Formula & Symmetry & System & Theory & Remark & Result & measured \\
\hline
ordered Sn0.75Ge0.25SSe & - & nanosheet & HISS & - & computed widest band gap in the vicinity of the Fermi level 1.570 eV; computed occupied-unoccupied gap 1.570 eV & - \\
Ca5Ir3S12 & P-62m & - & PBEsol & - & crystal density 4.950 g/cm³; average distance from each atom to its closest neighbor 2.467 Å; cell parameter a 11.02 Å; unit-cell edge length c 3.709 Å; avg. NN distance (S) 2.379 Å & - \\
Ag3 Ba2 Pd1 Sb4 & P-4m2 & Cd_{Ag} defect (4-fold site), sublattice concentration 1/12 & PBEsol & - & ΔE_sub -0.01 eV & - \\
Bi1 Hf2 In1 Pt2 & I-42d & - & SCAN & - & computed widest band gap in the vicinity of the Fermi level 1.029 eV; computed occupied-unoccupied gap 1.029 eV & - \\
Zr3HfTi2GeSi2 & Amm2 & - & HSE06 & - & DOS within ~0.4 eV of EF 0.423 states/eV per atom & - \\
Al3 Pt1 Y4 & Pmm2 & neutral Va_{Pt} defect, supercell size: 32 atoms & r²SCAN & - & DOS within ~0.4 eV of EF 0.808 states/eV per atom & - \\
Hg1 I1 Sb1 Te1 & Cm & In_{Hg} defect, sublattice concentration 1/6 & r²SCAN & doubtful & ΔE_sub 0.33 eV & - \\
Cs1 P1 S1 Se2(110) slab & Immm & 17.0 Å thick film & HISS & - & ionization potential (IP) 5.84 eV & - \\
Se3 V2 & C2/m & nanosheet, 2-layer-thick film & rVV10 & doubtful: the average over energy may be far from the value at the Fermi level itself, and can even change the other way & DOS within ~0.2 eV of EF 0.485 states/eV per atom & - \\
Ba2Mg4AgAuSi2 & Amm2 & - & PBEsol & - & computed electronic band gap 0.00 eV & - \\
Cr4 Mo1(101) slab & I4/m & 10.6 Å thick film & r²SCAN & - & WF 4.11 eV & - \\
NiSiO3 (nickel metasilicate) & C2/c & (001) face, 4.9 Å thick film & PBEsol & - & maximum local spin moment 1.651 Bohr magnetons & - \\
Pt1 Se4 Y5 & Fmmm & P_{Se} defect (site 1 of 2), sublattice concentration 1/12 & PBEsol & - & DOS within ~0.4 eV of EF 0.534 states/eV per atom & - \\
Ba1 Ge1 Ir1 & P4/nmm & Si_{Ge} defect, sublattice concentration 1/16 & r²SCAN & - & cell parameter a 4.194 Å; unit-cell edge length c 10.04 Å; average distance from the dopant site to its 4 nearest neighbors 2.371 Å; relative change in volume per atom -0.202 % & - \\
Mn1 Mo1 Nb5 V1 & Amm2 & - & SevenNet-0 (machine-learned potential) & - & isotropic aggregate VS 1.828 km s⁻¹; Debye temperature (elastic) 243.3 K & - \\
C1 Ga2 Mo2 & P63/mmc & Zn_{Mo} defect, sublattice concentration 1/16 & HSE06 & - & DOS within ~0.4 eV of EF 0.255 states/eV per atom & - \\
Se4 V3 & C2/m & - & HSE06 & - & net magnetization 0.29 μB/atom & - \\
Ca3 In2 Mg2 & - & (001)-oriented film, thickness ≈ 10 Å, indices referred to the ordered cell & PBEsol & - & DOS within ~0.2 eV of EF 0.661 states/eV per atom & - \\
Ba2MgS2I2 & I4/mmm & (100) surface, 12.4 Å film & r2SCAN+rVV10+SOC & - & ionization potential (IP) 4.62 eV & - \\
Ni4 P2 Yb1(001) slab & P42/mnm & 3.5 Å thick film & HSE06 & - & DOS within ~0.2 eV of EF 0.442 states/eV per atom & - \\
orthorhombic MgSiN2 & Pna21 & - & HLE17 & - & computed widest band gap in the vicinity of the Fermi level 4.817 eV; computed occupied-unoccupied gap 4.817 eV & band gap = 5.6 eV (wurtzite-type superstructure, orthorhombic, powder, X-ray absorption and emission spectroscopy) \\
Bi1 Pt1 S1(001) slab & P213 & 12.6 Å thick film & r2SCAN+SOC & - & WF 4.61 eV & - \\
Au1 Nb3(110) slab & P4/mmm & 7.1 Å thick film & r²SCAN & - & DOS within ~0.2 eV of EF 0.884 states/eV per atom & - \\
Ir1 Nb1 & - & (001)-oriented film, around 10 angstroms thick, outermost niobium swapped out for hafnium & PBEsol & - & DOS within ~0.2 eV of EF 0.767 states/eV per atom & - \\